MgBeZn2S4 [R3m, rhombohedral]; DFT (PBEsol) (remark: without LO-TO splitting); highest zone-center phonon 597 cm-1
HfTiIr2Si4 [Pm]; PET-MAD-S 1.6 (machine-learned potential) (remark: without LO-TO splitting); highest zone-center phonon 479 cm-1
Zn5SSe2Te2 [R3m, rhombohedral]; DFT (PBEsol) (remark: without LO-TO splitting); highest zone-center phonon 307 cm-1
half-Heusler HfPtSn; DFT (PBE) (remark: without LO-TO splitting); highest zone-center phonon 165 cm-1
PtCoAl2 [P4/mmm, tetragonal]; DFT (PBEsol) (remark: without LO-TO splitting); highest zone-center phonon 418 cm-1
TiC [Fm-3m, cubic], at the lattice parameters of HfC; AM05 (remark: without LO-TO splitting); highest zone-center phonon 335 cm-1
2H-Si, (0001) biaxial strain, ε = +1.2%; DFT-LDA (remark: without LO-TO splitting); highest zone-center phonon 501 cm-1 [observed: unstrained Si (4-layer polytype, P63/mmc): highest zone-centre phonon = 516 cm⁻¹ (powder, Raman at room temperature)]
SnSiO4 [Cmmm], +2.4% biaxial strain in the (001) plane, other dimensions held; DFT (PBE) (remark: without LO-TO splitting); highest zone-center phonon 747 cm-1